Calculated properties

1. Ca8Cr3IrV4O24 in #2: r²SCAN+U ΔE_f -2.76 eV/atom
2. BiNb3O9 in Pc, (010) surface: DFT (r2SCAN) IP 7.51 eV
3. K2ZnGeS4 in #15: hybrid DFT (HSE06) ΔE_f -1.00 eV/atom
4. Cu3PO4 in #164: r²SCAN with independent particles and HSE06's gap, at long wavelengths long-wavelength birefringence in the independent-particle approximation 0.012, long-wavelength refractive index (IPA) 2.11
5. La3Mg2P2Se2 in R-3m: r²SCAN+rVV10 width of the photon-energy interval showing hyperbolic behaviour 0.28 eV, C*_ab 9, perceptual lightness L* 48, colour coordinate a* -7, CIELAB b* -6, minimum plasma energy over polarizations 0.85 eV
6. ScTaCo2Bi2 in I-42d: r²SCAN with the gap of HSE06, with independent particles imaginary refractive index k of the film at 365 nm 2.88, film RI at 365 nm 3.33
7. NaCuO2 in #12, temperature: 300: Boltzmann equation in the hybrid HSE06 direction-averaged lattice thermal conductivity κ_lat at 300 K from the HSE06 phonon BTE 16.95 W/(m·K), lattice thermal conductivity along the least conductive direction at 300 K (BTE, HSE06) 3.78 W/(m·K), κ_L anisotropy (max/min) at 300 K from the HSE06 phonon BTE 10.27, mean frequency-normalised phonon linewidth at 300 K from HSE06 Boltzmann transport 2.16 %, relative coherence contribution to the lattice thermal conductivity at 300 K (BTE, HSE06) 1.60 %
8. CoBiSb2 in Immm: r²SCAN+rVV10 cell volume per atom 24.0 Å³/atom
9. Pb2FeOsO6 in #74: hybrid DFT (HSE06) (remark: the magnetic order is undecided) maximum local moment m_max 3.95 μ_B, volume magnetization μ_0M 0.00 T, energy change from FM to the most stable non-FM ordering -30 meV per magnetic atom
10. SrSnP2 in #122: HSE06+D3 cell volume per atom 25.9 Å³/atom
11. ordered Cd0.25Zn0.75Se in #121: r²SCAN+rVV10 ΔE_f -0.80 eV/atom
12. Ca3YSi4 in #25: DFT (r2SCAN) theoretical E_g 0.00 eV
13. Ba5Nb2O9 in #139, spin-orbit: if heavy: phonons alone in r²SCAN, at 300 K phonon-limited electrical resistivity at 300 K (r2SCAN, including any spin-orbit correction) 28.67 uOhm cm, r2SCAN electron mean free path at 300 K, including any spin-orbit correction 12.2 nm
14. scheelite-type YAsO4: r²SCAN, at 300 K with vibrations vibrationally corrected r²SCAN volume at 300 K 11.79 Å³/atom [experiment: YAsO4 (I41/amd): volume 12.40 Å³/atom (diffraction)]
15. BaSr3Be4Si4 in #164: hybrid DFT (HSE06) theoretical E_g 0.00 eV
16. Bi2In4S9 in #11: hybrid DFT (HSE06) theoretical E_g 2.47 eV
17. Ti3Ru3P2S in #174, (11-21) slab: r²SCAN+rVV10 surface energy σ 1.88 J/m2
18. Mg2TiB6 in #55: DFT (r2SCAN) theoretical E_g 0.00 eV
19. Ra3GaN3 in P63/m: DFT (r2SCAN) ΔE_f -0.52 eV/atom
20. HgTiO3 in R-3: G0W0 with spin-orbit coupling theoretical E_g 2.90 eV
21. Ga2O3 in Ia-3: DFT (r2SCAN) net magnetization 0.00 μB/atom
22. PtP3 in Im-3: DFT (r2SCAN) cell volume per atom 16.9 Å³/atom
23. TiSi2O3N2 in #63: DFT (r2SCAN) ρ 3.79 g/cm3, ΔE vs. competing phases 281 meV atom⁻¹, cohesive energy E_c 6.13 eV/atom
24. Pt2CuAl6 in #164: DFT (r2SCAN) ΔE_f -0.71 eV/atom
25. Mg3VO4 in #13, temperature: 300, grain: 20: Boltzmann equation in the hybrid HSE06 mean frequency-normalised phonon linewidth at 300 K from HSE06 Boltzmann transport 0.73 %
26. K4Sr3Bi(CO3)4SeF3 in #25: rev-vdW-DF2 net magnetization 0.00 μB/atom
27. Sn3As2Se in #71: DFT (r2SCAN) ρ 6.55 g/cm3, ΔE vs. competing phases 59 meV atom⁻¹, cohesive energy E_c 3.15 eV/atom, DOS at the Fermi level 0.41 per eV per atom
28. MoRe2B6 in #63, (110) slab: DFT (r2SCAN) surface energy σ 3.67 J/m2
29. Gd3ScO6 in #14: r²SCAN, with HSE06's ε∞ highest Γ-point phonon frequency including LO–TO splitting 669 1/cm
30. Na3AgAu2Se3 in #12: DD-r²SCANH with spin-orbit coupling theoretical E_g 3.34 eV
31. rutile MnO2, gap: own, wavelength: 365, period: 100, width: 30, height: 150: Meep, on r²SCAN extinction ratio of the wire-grid polariser at a wavelength of 365 nm 28.0 dB, wire-grid transmittance T at λ = 365 nm 65 %
32. MgZn7O8 in F-43m: DFT (r2SCAN) m*_DOS,e 0.22 m₀, hole DOS mass 4.33 m₀, smallest vertical gap to the next band up among states near the conduction band edge 4.30 eV, minimum directional electron effective mass 0.23 m₀, heaviest principal electron mass 0.23 m₀, splitting between the spin-up and spin-down conduction band minima 0.00 eV